Simulation summary

1. X2-Y2SiO5 (C2/c): r²SCAN+rVV10 cohesive energy 7.17 eV atom⁻¹
2. GdPd3 (Pm-3m, cubic): revPBE+D3 spin contribution to the Gd magnetic moment 6.93 Bohr magnetons
3. cubic BaTiO3 (Pm-3m): r²SCAN+D4 E_f -3.46 eV atom⁻¹ [measured: BaTiO3 (P4mm): formation enthalpy = -1647 kJ/mol (298 K)]
4. GdC2 (I4/mmm): PET-OMATPES (a learned potential that was trained on r²SCAN), at its own relaxed structure and not DFT's E_f -0.31 eV atom⁻¹ [measured: formation enthalpy = -25 kcal/mol (298 K)]
5. chalcopyrite CuAlS2: rev-vdW-DF2 elastic stiffness constant C33 116 GPa, elastic stiffness constant C44 47.9 GPa, elastic stiffness constant C66 47.2 GPa
6. ZnSb2O6 (P42/mnm, tetragonal): revPBE+D3 cell volume per atom 11.6 A^3/atom [measured: volume = 11.19 Å³/atom (diffraction)]
7. C14 ScFe2 (P63/mmc, hexagonal): BEEF-vdW magnetic moment 1.03 μB per atom [measured: net moment = 0.773 μB/atom (at 4 K, from magnetisation isotherms, on a powder)]
8. Rb3Nb2AsSe11 (Cc): PBE0 E_f -0.85 eV atom⁻¹
9. AlVTe2O8 (P21/c, monoclinic), structure from r2SCAN with the rVV10 vdW correction: HISS calculated minimum direct band gap 4.46 eV [measured: band gap = 2.9 eV (UV-vis diffuse reflectance)]
10. bertrandite Be4Si2O7(OH)2: BEEF-vdW a 8.823 angstrom, lattice constant b 15.489 angstrom, lattice constant c 4.632 angstrom [measured: a = 8.713, b = 15.268, c = 4.568 Å (diffraction, on the paper's own axes)]
11. cristobalite-type BPO4 (I-4, tetragonal): HSEsol E_f -2.51 eV atom⁻¹
12. CsCl-type TlBr (Pm-3m): HSE06, corrected for spin-orbit coupling calculated minimum direct band gap 2.46 eV [measured: smallest direct gap = 3.02 eV]
13. yellow-phase CsSnI3 (Pnma), on the r2SCAN+rVV10 structure: G₀W₀@r²SCAN calculated Eg 3.37 eV
14. Cu2O(SO4) (C2/m): SCAN E_f -1.14 eV atom⁻¹ [measured: formation enthalpy = -223.8 kcal/mol (single crystal, 298 K)]
15. cubic perovskite KTaO3: r²SCANh Debye temperature 630 K [measured: Debye temperature = 594 K (cubic perovskite, from elastic constants)]
16. Cr3Si-type V3Ge: PBE cell volume per atom 13.5 A^3/atom [measured: volume = 13.55 Å³/atom (diffraction)]
17. alpha-KHF2 (I4/mcm, tetragonal): PBE cell volume per atom 14.3 A^3/atom [measured: volume = 13.68 Å³/atom (diffraction)]
18. ZrCl3 (P63/mcm): LDA cell volume per atom 24.5 A^3/atom [measured: ZrCl3 (C2/m): volume = 40.84 Å³/atom (diffraction)]
19. spinel ZnCr2Se4: LDA cell volume per atom 19.3 A^3/atom
20. CaFe4Sb12 skutterudite: vdW-DF-cx sound velocity, longitudinal 4.59 km/s, transverse sound velocity vt 2.60 km/s, Debye temperature 303 K
21. cyanospinel K2Zn(CN)4: vdW-DF-cx G (polycrystalline average) 4.10 GPa, isotropic modulus of elasticity E 11.4 GPa, isotropic transverse contraction ratio 0.388, elastic stiffness constant C11 24.1 GPa, elastic stiffness constant C12 13.4 GPa, elastic stiffness constant C13 13.4 GPa
22. bowieite (Rh2S3): revPBE cell volume per atom 16.2 A^3/atom [measured: volume = 15.54 Å³/atom (diffraction)]
23. AlB2-type TiB2: revPBE cell volume per atom 8.7 A^3/atom [measured: volume = 8.59 Å³/atom (diffraction)]
24. NaCl-type NaBr: r²SCAN+D4 sound velocity, longitudinal 3.57 km/s, transverse sound velocity vt 2.07 km/s, Debye temperature 229 K [measured: longitudinal speed of sound = 3.284 km/s (298 K), transverse speed of sound = 1.885 km/s (298 K), Debye temperature = 225 K (cubic, single crystal)]